Simulation summary

## monoclinic Ag2In2GeSe6 (Cc)
optB88-vdW results
calculated bandgap: 0.27 eV
experiment: optical gap 1.55 eV (single crystal, 300 K)

## rhombohedral InF3 (indium fluoride) (R-3c), on the r2SCAN structure
an optimally tuned hybrid with spin-orbit coupling results
calculated bandgap: 9.29 eV
experiment: band gap 8.2 eV

## rock-salt CaS (Fm-3m)
LDA results
calculated bandgap: 1.97 eV
experiment: band gap 4.4 eV (indirect)

## orthorhombic PbVO3Cl (Pnma), on the r2SCAN+rVV10 structure
HSE06 with spin-orbit coupling results
calculated bandgap: 3.14 eV
experiment: band gap 2.25 eV (powder, diffuse reflectance)

## orthorhombic CdSb (cadmium antimonide) (Pbca), on the r2SCAN+rVV10 structure
DD-RSH-CAM results
remark: without spin–orbit coupling, which may invert its bands
calculated bandgap: 0.45 eV
experiment: band gap 0.5 eV

## 2H-tungsten diselenide, on the r2SCAN+rVV10 structure
G0W0 from r2SCAN results
calculated bandgap: 1.47 eV
experiment: band gap 1.2 eV (2H, bulk, indirect)

## hexagonal PbFe12O19 (lead hexaferrite) (P63/mmc), on the r2SCAN+U structure
r2SCAN0 results
calculated bandgap: 4.16 eV
experiment: band gap 2.3 eV (n-type electrode)

## defect chalcopyrite mercury thiogallate (I-4), on the r2SCAN structure
r2SCAN0 results
calculated bandgap: 3.56 eV
experiment: band gap 3.0 eV (extrapolated to 0 K, by photoluminescence excitation, on a single crystal)

## perovskite KNiF3 (Pm-3m)
r2SCANh results
calculated bandgap: 5.28 eV
experiment: band gap 6.2 eV (cubic perovskite, approximate value)

## monoclinic Ba6BiB3S12 (P21/c)
r²SCAN results
calculated bandgap: 2.93 eV

## melilite-type Sr2CdGe2OS6
LDA results
calculated bandgap: 2.30 eV
experiment: band gap 3.13 eV (powder, 295 K, diffuse reflectance)

## rutile TiO2 (P42/mnm), on the r2SCAN structure
r2SCAN with spin-orbit coupling results
calculated bandgap: 2.22 eV
experiment: band gap 3.02 eV (rutile)

## Zn3P2S8 (P-4n2)
B3LYP results
calculated bandgap: 3.68 eV
experiment: band gap 3.12 eV (optical)

## B20 MnSi (P213), on the HSE06 structure
GLLB-SC results
calculated bandgap: 0.00 eV
experiment: band gap 0 eV (a metal, no gap)

## alpha-tin monoxide (P4/nmm)
revPBE+D3 results
calculated bandgap: 0.00 eV
experiment: band gap 0.7 eV (indirect, approximate)

## CuAlTe2 (I-42d)
LAK results
calculated bandgap: 1.58 eV
experiment: band gap 2.06 eV (chalcopyrite, 300 K)